DFT results

DFT-r2SCAN run on Cd7Se3Te4 [#160], Bi dopant on a Te site (site 2 of 4), 1 in every 12 substituted finished: lattice constant a = 4.500 Å, lattice constant c = 77.80 Å, mean distance from the doped site to its 4 nearest neighbours = 2.834 Å, change in volume per atom = 0.224 %
DFT-r2SCAN run on CuGePS [R3m], Ga substituting for Ge, 1 in 13 finished: lattice constant a = 3.743 Å, lattice constant c = 18.48 Å, mean distance from the doped site to its 4 nearest neighbours = 2.347 Å, change in volume per atom = -0.152 %
DFT-r2SCAN run on BaLaAu2Zn2 [#164], In dopant on a Zn site, 1 in every 8 substituted finished: lattice constant a = 4.663 Å, lattice constant c = 8.332 Å, mean distance from the doped site to its 3 nearest neighbours = 2.785 Å, change in volume per atom = 1.669 %
DFT-r2SCAN run on Ca3Au4Sn [#166], In dopant on an Au site (14-fold site), 1 in every 16 substituted finished: lattice constant a = 5.037 Å, lattice constant c = 25.01 Å, mean distance from the doped site to its 14 nearest neighbours = 3.332 Å, change in volume per atom = 1.368 %
DFT-r2SCAN run on NbRh [#51], Cd dopant on a Rh site (site 2 of 2), x_Cd = 8.33% finished: lattice constant a = 13.72 Å, lattice constant b = 2.844 Å, lattice constant c = 4.876 Å, mean distance from the doped site to its 12 nearest neighbours = 2.851 Å, change in volume per atom = 1.339 %
DFT-r2SCAN run on ordered In0.5Al0.5P0.5Sb0.5 [#156] finished: lattice constant a = 4.245 Å, lattice constant c = 14.05 Å
DFT-PBEsol run on Ba3NiGe2O8 [#164], N dopant on an O site (5-fold site), 1 in every 16 substituted finished: lattice constant a = 5.665 Å, lattice constant c = 7.323 Å, mean distance from the doped site to its nearest neighbour = 1.849 Å, change in volume per atom = 0.479 %
DFT-r2SCAN run on ordered Zr0.75Ti0.25Te2, Bi dopant on a Te site (next to 1 Ti and 2 Zr) in a sheet, 1 in every 24 substituted finished: lattice constant a = 7.930 Å, height between the outermost atoms = 3.701 Å, mean distance from the doped site to its 3 nearest neighbours = 2.964 Å, change in area per atom = -0.360 %
DFT-r2SCAN run on Cu2HgSnTe4 [I-42m] finished: lattice constant a = 6.259 Å, lattice constant c = 12.36 Å; vs observed: a = 6.162 Å (tetragonal)
DFT-r2SCAN run on Sc4Ir3Ni [I4/mmm], Ru substituting for Ir (site 1 of 2), 1 in 12 finished: lattice constant a = 4.483 Å, lattice constant c = 13.00 Å, mean distance from the doped site to its 8 nearest neighbours = 2.750 Å, change in volume per atom = -0.199 %
DFT-r2SCAN run on HfTiCu [#123] finished: lattice constant a = 3.064 Å, lattice constant c = 10.79 Å
DFT-r2SCAN run on TiV5W2 [#139], Sc dopant on a Ti site, 1 in every 4 substituted finished: lattice constant a = 6.140 Å, lattice constant c = 6.117 Å, mean distance from the doped site to its 8 nearest neighbours = 2.698 Å, change in volume per atom = 0.841 %
DFT-r2SCAN run on TiRuRhAl [#216], Ga dopant on an Al site, 1 in every 8 substituted finished: lattice constant a = 6.049 Å, mean distance from the doped site to its 8 nearest neighbours = 2.629 Å, change in volume per atom = 0.036 %
DFT-r2SCAN run on RbCO2 [Pbam] finished: lattice constant a = 6.305 Å, lattice constant b = 11.31 Å, lattice constant c = 3.602 Å, density = 3.350 g/cm³, mean distance to the nearest neighbour = 1.679 Å, shortest distance between two atoms = 1.255 Å; vs observed: a = 11.288, b = 6.295, c = 3.622 Å (diffraction, on the paper's own axes)
DFT-r2SCAN run on Zr6RhSb2 [#157] finished: lattice constant a = 7.869 Å, lattice constant c = 3.656 Å
DFT-r2SCAN run on Pt5Al [#65], Au dopant on a Pt site (site 1 of 3), 1 in every 30 substituted finished: lattice constant a = 3.897 Å, lattice constant b = 11.74 Å, lattice constant c = 3.932 Å, mean distance from the doped site to its 12 nearest neighbours = 2.765 Å, change in volume per atom = 0.399 %
DFT-PBEsol run on Rb2MnHgCl6 [#139] (remark: not the ground state) finished: lattice constant a = 7.221 Å, lattice constant c = 10.20 Å
DFT-r2SCAN run on Ti3Ag3S8 [#166], Sn dopant on a Ti site, 1 in every 6 substituted finished: lattice constant a = 7.241 Å, lattice constant c = 18.90 Å, mean distance from the doped site to its 6 nearest neighbours = 2.573 Å, change in volume per atom = 2.304 %
DFT-r2SCAN run on Ba2H3I [#164] finished: lattice constant a = 4.507 Å, lattice constant c = 8.087 Å; vs observed: a = 4.519 Å (single crystal, single-crystal X-ray diffraction)
DFT-PBEsol run on MnFe3B4 [Pmm2], Cu substituting for Fe (site 3 of 3), 1 in 12 finished: lattice constant a = 2.873 Å, lattice constant b = 2.944 Å, lattice constant c = 7.417 Å, mean distance from the doped site to its 7 nearest neighbours = 2.182 Å, change in volume per atom = 0.347 %
DFT-PBEsol run on TiAl3, slab model of the (111) surface, thickness ≈ 11 Å finished: lattice constant a = 5.584 Å, mean distance to the nearest neighbour = 2.721 Å, height between the outermost atoms = 9.493 Å
DFT-r2SCAN run on Zr3CN2 [#187], P dopant on a C site, 1 in every 6 substituted finished: lattice constant a = 3.243 Å, lattice constant c = 16.72 Å, mean distance from the doped site to its 6 nearest neighbours = 2.468 Å, change in volume per atom = 2.170 %
DFT-r2SCAN run on La6GeAs3S2 [#2] finished: lattice constant a = 4.334 Å, lattice constant b = 8.655 Å, lattice constant c = 9.669 Å
DFT-PBEsol run on PdAl3 [P21/m] finished: lattice constant a = 3.282 Å, lattice constant b = 8.224 Å, lattice constant c = 4.939 Å, β of the conventional cell = 109.1 °
DFT-r2SCAN run on Mn2VS4 [#12] finished: lattice constant a = 12.56 Å, lattice constant b = 3.600 Å, lattice constant c = 6.159 Å, density = 3.864 g/cm³, mean distance to the nearest neighbour = 2.424 Å, β of the conventional cell = 116.8 °
DFT-HSE06 run on ordered Ge0.75Si0.25 [#26] finished: lattice constant a = 3.956 Å, lattice constant b = 6.843 Å, lattice constant c = 6.524 Å, density = 4.625 g/cm³, mean distance to the nearest neighbour = 2.411 Å, shortest distance between two atoms other than H = 2.397 Å
DFT-HSE06 run on wurtzite-derived BeSiN2, Ir dopant on a Be site, 1 in every 8 substituted finished: lattice constant a = 5.029 Å, lattice constant b = 5.820 Å, lattice constant c = 4.746 Å, mean distance from the doped site to its 4 nearest neighbours = 2.078 Å, change in volume per atom = 4.864 %
DFT-r2SCAN run on Zr2Mo2C3 [#160] finished: lattice constant a = 3.190 Å, lattice constant c = 30.63 Å
DFT-r2SCAN run on SrNi2Mg3 [#191] finished: lattice constant a = 5.990 Å, lattice constant c = 3.974 Å, density = 3.738 g/cm³, mean distance to the nearest neighbour = 2.771 Å, mean distance from Mg to its 8 nearest neighbours = 2.814 Å
DFT-r2SCAN run on W2CoPt [#139] finished: lattice constant a = 3.763 Å, lattice constant c = 7.977 Å, density = 18.28 g/cm³, mean distance to the nearest neighbour = 2.661 Å, shortest distance between two atoms = 2.661 Å
DFT-PBEsol run on CsCl-type GdAl finished: lattice constant a = 3.582 Å, density = 6.656 g/cm³, mean distance to the nearest neighbour = 3.102 Å, shortest distance between two atoms = 3.102 Å; vs observed: a = 3.721 Å (CsCl type, X-ray diffraction), density = 5.937 g/cm³ (cubic, X-ray density)
DFT-r2SCAN run on NbVC [#62] finished: lattice constant a = 10.59 Å, lattice constant b = 2.978 Å, lattice constant c = 4.761 Å, density = 6.893 g/cm³, mean distance to the nearest neighbour = 2.073 Å, shortest distance between two atoms = 2.029 Å